Calculated properties

compound & space group & system & theory & remark & result & measured \\
\hline
Pt$_{2}$Si & P$\bar{6}$2m & under 5 GPa pressure & PBE & - & density of states within about 0.2 eV of the Fermi level 0.212 states/eV per atom & - \\
NiCa$_{2}$H$_{4}$ & Cmmm & - & PBE & doubtful: it includes the strain energy of another functional's geometry & energy of formation -0.39 eV/atom & - \\
NiTaSi$_{2}$ & I4/mmm & under 5 GPa pressure & LDA & - & density of states within about 0.2 eV of the Fermi level 0.724 states/eV per atom; mean Fermi velocity 3.080 10⁵ m/s & - \\
alpha-quartz SiO2 & P3221 & +1.2% biaxial strain in the (0001) plane & PBEsol & - & energy relative to the unstrained cell 0.429 meV/atom; mean in-plane stress, positive in tension 0.853 GPa & - \\
ordered Ga$_{0.25}$Al$_{0.75}$Sb$_{0.5}$As$_{0.5}$ & Amm2 & - & MACE-MPA-0 (machine-learned potential) & - & elastic Debye temperature 287.1 K & - \\
Rb2RuF6 & P-3m1 & - & HSE06 & - & largest spin moment on one atom 1.238 μB & - \\
MnCsF$_{3}$ & Pm$\bar{3}$m & fixed RbMnF$_{3}$ cell & PBEsol & - & elastic Debye temperature 352.3 K & - \\
Ti & Fm$\bar{3}$m & - & WC & - & elastic constant C44 59.80 GPa & - \\
Zn4SiGe3N8 & P1 & -1.2% uniaxial strain along [010] & r2SCAN & - & hole mass (harmonic mean over directions) 1.253 m_e; energy relative to the unstrained cell 1.039 meV/atom; uniaxial stress, positive in tension -2.366 GPa & - \\
InCu7O4 & C2/m & - & r2SCAN & - & mean electron mass 0.19 m_e & - \\
ordered Sc$_{0.5}$In$_{0.5}$N & R$\bar{3}$m & - & PET-MAD-S 1.6 (machine-learned potential) & - & volume 11.9 Å³/atom & - \\
ordered MgS$_{0.25}$Te$_{0.75}$ & P$\bar{4}$m2 & - & PBE & without LO-TO splitting & top optical phonon 306 cm-1 & - \\
W$_{3}$HfC$_{2}$ & P6$_{3}$/mmc & (0001) biaxial strain, ε = -1% & PBEsol & - & lattice constant a 3.008 Å; lattice constant c 19.97 Å; density 16.01 g/cm³; mean distance to the nearest neighbour 2.264 Å; shortest distance from Hf to its first shell of neighbours 3.008 Å; longest distance from Hf to its first shell of neighbours 3.045 Å & - \\
ordered Zr$_{0.5}$Ti$_{0.5}$O$_{2}$ & Pmc2$_{1}$ & - & PBEsol & - & volume 18.4 Å³/atom & - \\
NaBaP$_{6}$ & Cm & [001], [010] shear strain component = +1.12% & MACE-MPA-0 (machine-learned potential) & - & energy relative to the unstrained cell -0.005 meV/atom; shear stress -0.003 GPa & - \\
Cu & - & - & optB88-vdW & - & density of states within about 0.2 eV of the Fermi level 0.288 states/eV per atom; mean Fermi velocity 11.46 10⁵ m/s; shear modulus (Hill average) 54.43 GPa; Young's modulus (Hill average) 146.1 GPa; elastic constant C11 190.5 GPa; elastic constant C12 136.0 GPa & shear modulus 45 GPa (fcc), Young's modulus 117 GPa (hard temper), C11 168 GPa (single crystal, 300 K), C12 121.4 GPa (cubic, single crystal, 298 K) \\
Li5MoNAs2 & P4/mmm & - & TPSS & - & computed band gap 0.00 eV & - \\
NiCrO3 & R3 & - & PBE+U & - & net moment 0.17 μB/atom & - \\
cubic ScN & - & - & r2SCAN+SOC & - & bulk modulus 215 GPa & bulk modulus 221 GPa (powder, synchrotron XRD in a diamond anvil cell to 53.9 GPa) \\
zincblende AlP & - & [110], [001] shear strain component = +0.75% & PW91 & - & computed smallest direct gap 3.017 eV & unstrained AlP (F-43m): smallest direct gap 3.6 eV (298 K) \\
ordered W$_{0.375}$Mo$_{0.625}$N & Pmm2 & Pmm2 configuration, 56% heteroatomic pairs & r2SCAN & - & density of states within about 0.4 eV of the Fermi level 0.354 states/eV per atom; energy relative to the Pm order 0.080 meV/atom & - \\
InGaAl2N4 & Pm & +1.5% uniaxial strain along [100], other dimensions held & HSE06@PBE & - & computed band gap 2.72 eV & - \\
Si & - & - & PBE & without LO-TO splitting & top optical phonon 502 cm-1 & highest zone-centre phonon 520 cm⁻¹ (Raman scattering) \\
delta-WN & P-6m2 & - & PBE & - & computed band gap 0.00 eV & - \\
ZrSiS & P4/nmm & +1% biaxial strain in the (001) plane & LDA & - & lattice constant a 3.527 Å; lattice constant c 7.922 Å; density 5.103 g/cm³; mean distance to the nearest neighbour 2.587 Å; shortest distance from S to its first shell of neighbours 2.633 Å; longest distance from S to its first shell of neighbours 2.761 Å & unstrained ZrSiS (tetragonal PbFCl type, P4/nmm): a = 3.545, c = 8.058 Å (single crystal, 293 K, single-crystal X-ray diffraction); unstrained ZrSiS (tetragonal, P4/nmm): density 4.96 g/cm³ (calculated from X-ray cell) \\
AsSb3SeTe5 & Cm & - & PBE+D3(BJ) & - & volume 29.2 Å³/atom & - \\
CdCl2-type MgCl$_{2}$ & - & (0001) biaxial strain, ε = +2.4% & r2SCAN+D4 & - & lowest optical phonon at the zone centre (negative if imaginary) 158.1 cm⁻¹ & - \\
AgPb & Pm-3m & - & vdW-DF-C09 & - & density of states within about 0.2 eV of the Fermi level 0.343 states/eV per atom; mean Fermi velocity 11.46 10⁵ m/s; shear modulus (Hill average) 11.35 GPa; Young's modulus (Hill average) 32.33 GPa; elastic constant C11 76.20 GPa; elastic constant C12 67.61 GPa & - \\
Cd$_{2}$RhV & Fm$\bar{3}$m & - & PBEsol & doubtful & density of states within about 0.2 eV of the Fermi level 1.299 states/eV per atom; mean Fermi velocity 1.343 10⁵ m/s & - \\
CuAu-type PtNi & - & - & vdW-DF & - & density of states within about 0.2 eV of the Fermi level 1.537 states/eV per atom; mean Fermi velocity 3.147 10⁵ m/s; spin polarisation near the Fermi level -61.67 %; largest spin moment on one atom 0.736 μB & Ni0.5Pt0.5 (alloy, Fm-3m): ordered moment 0.28 μB (for Ni, magnetic diffuse neutron scattering) \\
Al$_{3}$In$_{2}$ScN$_{6}$ & P31m & - & r2SCAN & - & computed smallest direct gap 2.767 eV & - \\
KSrCO3F & P-6m2 & +3% biaxial strain in the (11-20) plane, other dimensions held & PBE & - & lowest optical phonon at the zone centre (negative if imaginary) 58.62 cm⁻¹; mean electronic relative permittivity 2.256; long-wavelength refractive index (mean over directions) 1.502 & - \\